Computed values

A thin film exposing the (110) face of boron phosphide (thickness ≈ 8 Å, As substituted for the outermost P) was studied in HSE06@PBE, where its computed band gap equals 1.20 eV. hcp cadmium (0001) (film thickness 11.3 Å) was studied in PBE, where its computed band gap equals 0.00 eV. Measurements on bulk Cd (P63/mmc) find a band gap of 0 eV (a metal, no gap). A thin film exposing the (001) face of GaAu (thickness t ≈ 13 Å) was studied in PW91, where its computed band gap equals 0.00 eV. SnSiO4 (C2) was studied in r2SCAN, where its computed band gap equals 3.14 eV. Within PBEsol, Nb2TaHfN4 (P3m1) is found to have a computed band gap of 0.00 eV. Within HSE06@PBE, wurtzite gallium phosphide (11-20) (P6_3mc) (film thickness 5.7 Å) is found to have a computed band gap of 1.76 eV. Measurements on GaP (wurtzite, P63mc) find a band gap of 2.13 eV (nanostructure, 4 K). ZnCd4MgSe3S3 (Pm) was studied in PBE, where its computed band gap equals 1.20 eV. Sn4In (Ccce) was studied in r2SCAN, where its computed band gap equals 0.00 eV. Sr2HfGeO6 (Fm-3m) was studied in PBE, where its computed band gap equals 4.14 eV. Within HSE06@PBE, beta-silicon carbide is found to have a computed band gap of 2.28 eV. Experiment gives SiC (F-43m) a band gap of 2.39 eV (3C). AlGaInP3 (P3m1) was studied in HSE06@PBE, where its computed band gap equals 1.78 eV. lead iodide (001) (P4_2/mnm) (film thickness 9.5 Å) was studied in HSE06@PBE, where its computed band gap equals 2.76 eV. Measurements on bulk PbI2 (P-3m1) find a band gap of 2.32 eV (298 K, direct). beta-silicon nitride (0001) (P6_3/m) (film thickness 4.4 Å) was studied in WC, where its computed band gap equals 1.11 eV. As measured, bulk Si3N4 (amorphous) has a band gap of 5.0 eV (approximate value). ScKBr4 (Cmmm) was studied in HSE06, where its computed band gap equals 3.78 eV. Within r2SCAN+rVV10, rocksalt lead selenide (110) (film thickness 13.2 Å) is found to have a computed band gap of 1.18 eV. Experiment gives bulk PbSe (cubic, Fm-3m) a band gap of 0.27 eV (300 K). Within LDA, CsFe2As2 (I4/mmm) is found to have a computed band gap of 0.00 eV. Experiment gives CsFe2As2 (I4/mmm) a band gap of 0 eV (122-type iron pnictide, metallic, no gap). Within PBEsol, FeMnV2 (P4/mmm) is found to have a computed band gap of 0.00 eV. Within PBEsol, Hf2N2O (100) (C2/m) (film thickness 11.1 Å) is found to have a computed band gap of 1.78 eV. wurtzite magnesium telluride (11-20) (P6_3mc) (film thickness 6.8 Å) was studied in HSE06, where its computed band gap equals 3.49 eV. In the lab, bulk MgTe (β, wurtzite, P63mc) shows a band gap of 3.49 eV (direct). HfZrGe2O8 (I-4m2) was studied in PBEsol, where its computed band gap equals 3.89 eV. Within HSE06@PBE, Cd3SSe2 (Imm2) is found to have a computed band gap of 1.49 eV. In3P2Sb (010) (Imm2) (film thickness 12.9 Å) was studied in HSE06, where its computed band gap equals 1.12 eV. Within PBE, 1T-iridium ditelluride is found to have a computed band gap of 0.00 eV. Measurements on IrTe2 (C2/m) find a band gap of 0 eV (a metal, no gap). Within HSE06, AlGaN2 (11-20) (R3m) (film thickness 6.3 Å) is found to have a computed band gap of 3.23 eV.